HSE06@PBE gives vacancy-ordered double perovskite Cs₂PtCl₆ a calculated minimum vertical band gap of 3.377 eV. When it is measured, the optical gap is 2.16 eV (powder).
r2SCAN gives hexagonal BaH₂ a total energy with respect to the Pnma structure of 24.27 meV per atom.
PBE predicts that Li₃WF₆ (Fm3̄m) has a calculated band gap of 0.0 eV.
GFN1-xTB (tight binding) predicts that AuCu₅I₆ (P3m1) has a cell volume per atom of 31 Å^3/atom.
r2SCAN gives RePtNiGa (F4̄3m) (remark: not the ground state) a density of states within about 0.2 eV of the Fermi energy of 0.778 states/eV per atom, a mean Fermi speed of 2.904 10⁵ m/s, an electron spin polarization in an energy window around EF of 22.25 % and a max. atomic spin moment ms of 1.572 Bohr magnetons.
GW (G₀W₀@PBE) gives NaNbO₃ (R3m) a calculated band gap of 3.8 eV. Experiment gives NaNbO3 (perovskite, Pbcm) a band gap of 3.3 eV.
PW91 predicts that Sn5Si3 (P3m1) (+1.5% biaxial strain in the (0001) plane, other dimensions held) has a density of states within about 0.2 eV of the Fermi energy of 0.114 states/eV per atom, a strain energy per atom of 4.002 meV per atom and a direction-averaged in-plane stress σip (positive for tension) of 1.490 GPa.
EAM (force field) predicts that B2 MgAg (Pm-3m) has an elastic stiffness coefficient c11 of 72.97 GPa, an elastic stiffness coefficient c12 of 76.48 GPa and an elastic stiffness coefficient c44 of 50.65 GPa. As measured, it has a C11 of 87.2 GPa (beta', single crystal, 77 K), a C12 of 56.35 GPa (beta', single crystal, 300 K) and a C44 of 47.55 GPa (beta', single crystal, 300 K).